DFT-PBEsol gives MgMn4S6 [R-3] a net magnetic moment of 0.03 μB/atom. PBE+D3(BJ) gives MgSn2ZnO4 [P4/nmm] a mean electron effective mass of 0.42 m_e. PBE0@PBE predicts that monoclinic ordered Sn0.5Ge2.5N4 [Pm, monoclinic] (biaxial ε_∥ = +2.4%, (001) plane) has a calculated smallest direct gap of 3.491 eV. DFT-PBE predicts that monoclinic MnSiCO [Cm, monoclinic] (biaxial ε_∥ = -1.5%, (001) plane) has a longest distance from O to its first shell of neighbours of 1.765 Å and a strain normal to the (001) plane of 0.678 %. HSE06@PBE predicts that rhombohedral ordered Ga0.5Al0.5Sb [R3m, rhombohedral] (biaxial ε_∥ = -1%, (0001) plane) has a calculated smallest direct gap of 1.248 eV. revPBE predicts that ZrHfSiGe [Pm] (on the lattice of ZrTiSiGe) has a density of states within about 0.2 eV of the Fermi level of 0.209 states/eV per atom. DFT (LDA) gives tetragonal SnZnO2 [P4/nmm, tetragonal] (remark: doubtful: it includes the strain energy of another functional's geometry) a formation energy of -1.38 eV/atom. In the lab, unstrained NbO2 (I41/a) shows a volume of 11.68 Å³/atom (diffraction). DFT-PBEsol gives NbO2 [I41/amd] (+1.5% uniaxial strain along [001]) a volume of 11.8 Å³/atom. DFT-r2SCAN predicts that tetragonal LaYAl2O6 [P4/mmm, tetragonal] has a volume of 10.4 Å³/atom. SevenNet-l3i5 (machine-learned potential) gives Al2Co [P-3m1] an elastic constant C11 of 280.1 GPa, an elastic constant C12 of 151.3 GPa, an elastic constant C13 of 134.2 GPa, an elastic constant C33 of 203.7 GPa and an elastic constant C44 of 36.99 GPa. DFT-PBEsol predicts that tetragonal Na3Ag2 [P4/mmm, tetragonal] (at a pressure of 4 GPa) has a lattice constant a of 3.562 Å, a lattice constant c of 16.18 Å, a density of 4.607 g/cm³, a mean distance to the nearest neighbour of 2.962 Å, a shortest distance from Ag to its first shell of neighbours of 2.909 Å and a longest distance from Ag to its first shell of neighbours of 3.007 Å. PBE+U gives tetragonal TiVO4 [I-4m2, tetragonal] (+0.5% uniaxial deformation along [001]) a density of states within about 0.2 eV of the Fermi level of 0.605 states/eV per atom, a spin polarisation near the Fermi level of 100 % and a largest spin moment on one atom of 1.122 μB. DFT-r2SCAN gives tetragonal chromium orthoniobate [I-4m2, tetragonal] (+1% biaxial strain parallel to (110), zero out-of-plane strain) a mean distance to the nearest neighbour of 1.987 Å, a shortest distance from O to its first shell of neighbours of 1.977 Å and a longest distance from O to its first shell of neighbours of 2.013 Å. As measured, Li2Pt (P6/mmm) has a volume of 13.52 Å³/atom (diffraction). PET-MAD-S 1.6 (machine-learned potential) predicts that hexagonal Li2Pt [P6/mmm, hexagonal] has a volume of 13.3 Å³/atom. PET-MAD-S 1.6 (machine-learned potential) gives orthorhombic HfWTi2O8 [Pmm2, orthorhombic] (+1.5% biaxial strain parallel to (001), zero out-of-plane strain) (remark: doubtful: it relaxed to a cell whose proportions differ from the given one's by over 8%) an energy relative to the unstrained cell of 3.035 meV/atom and a mean in-plane stress, positive in tension of 0.086 GPa. DFT-r2SCAN predicts that Cs3Fe2F9 [P63/mmc] has a largest spin moment on one atom of 4.240 μB. DFT-r2SCAN gives rhombohedral HfVSi2 [R-3m, rhombohedral] (in the HfTaSi2 lattice) a calculated band gap of 0.00 eV. DFT-PBE gives rhombohedral ordered InP0.8As0.2 [R3m, rhombohedral] a formation energy of -0.23 eV/atom. DFT-PBE gives orthorhombic BaCaMg2Zn2 [Amm2, orthorhombic] a formation energy of -0.13 eV/atom. DFT-r2SCAN gives a sheet of MoReSe4 a density of states within about 0.2 eV of the Fermi level of 0.458 states/eV per atom. SevenNet-0+D3(BJ) (machine-learned potential) gives orthorhombic ordered Zr0.5Ti0.5O2 [Cmmm, orthorhombic] (biaxial ε_∥ = -2.4%, (100) plane) an energy relative to the unstrained cell of 20.98 meV/atom and a mean in-plane stress, positive in tension of -12.41 GPa. DFT-PBEsol predicts that tetragonal PbMg4S5 [I4/mmm, tetragonal] has a volume of 19.5 Å³/atom. rev-vdW-DF2 gives trigonal MoCrS2Se2 [P3m1, trigonal] (biaxial ε_∥ = +2.4%, (0001) plane) a volume of 18.9 Å³/atom. optB88-vdW predicts that trigonal WSSe [P-3m1, trigonal] (-0.75% uniaxial deformation along [11-20]) has a volume of 19.7 Å³/atom. vdW-DF-C09 gives tetragonal ordered GaP0.4As0.6 [I-4m2, tetragonal] a hole mass (harmonic mean over directions) of 0.101 m_e. DFT-PBE gives tetragonal CaSrTi2O6 [P4/mmm, tetragonal] a formation energy of -3.12 eV/atom. PET-OMat-S (machine-learned potential) predicts that rhombohedral CrTiCN [R3m, rhombohedral] (biaxial ε_∥ = +1%, (0001) plane) (remark: not the ground state) has a volume of 9.5 Å³/atom. MACE-MPA-0 (machine-learned potential) gives Pt4Co2Ge3 [Amm2] (+1% biaxial strain in the (001) plane) a volume of 14.6 Å³/atom. MACE-MPA-0 (machine-learned potential) predicts that ZrVCu6 [Pmm2] has a formation energy of 0.00 eV/atom. rSCAN gives trigonal KAlSnO4 [P31c, trigonal] a formation energy of -2.34 eV/atom. DFT-PBE predicts that monoclinic LiCo2AlO4 [C2/m, monoclinic] has a net magnetic moment of 0.75 μB/atom. DFT (LDA) predicts that tetragonal RuNi3CuAl5 [P4mm, tetragonal] (+3.6% [100]/[001] shear strain) has a density of states within about 0.2 eV of the Fermi level of 0.325 states/eV per atom.